Simulation summary

| crystal | space group | case | functional | result | measured |
|---|---|---|---|---|---|
| CuMo3 | Pm-3n | - | AM05 | density of states within about 0.4 eV of the Fermi level 0.843 states/eV per atom; shear modulus (Hill average) 107.2 GPa; Young's modulus (Hill average) 282.8 GPa; elastic constant C11 490.8 GPa; elastic constant C12 146.0 GPa; elastic constant C44 77.18 GPa | - |
| SnCuAu4Mg2 | R-3m | neutral magnesium on the tin site (MgSn), 32-atom cell | r2SCAN | density of states within about 0.4 eV of the Fermi level 0.270 states/eV per atom | - |
| Co9Nb2Ta | - | (0001)-oriented film, about 12 Å thick (on the ordered crystal's own axes) | SCAN+rVV10 | net magnetic moment 0.5 μB per atom | - |
| AlIn3P4 | I-42m | neutral indium vacancy (VIn) (site 2 of 2), 32-atom cell | HSE06 | calculated widest gap near the Fermi level 1.339 eV; calculated gap between filled and empty levels 0.000 eV | AlIn3P4 (alloy, P63mc): band gap = 2.05 eV (nanostructure, 300 K, cathodoluminescence) |
| 2H-WTe2 | P63/mmc | sheet, 4 layers | rev-vdW-DF2 | ionization potential 4.8 eV | - |
| AuCs4HCl2 | P2/m | bromine incorporated on the chlorine sublattice (BrCl) (site 1 of 2), 1 in 8 | HSE06 | substitution energy 0.2 eV | - |
| (1 1 0)-oriented CuLaCa2 surface | P4mm | 5.1 Å film | vdW-DF3-opt1 | work function 2.9 eV | - |
| Ni5As | C2/m | - | LDA | density of states within about 0.4 eV of the Fermi level 1.318 states/eV per atom | - |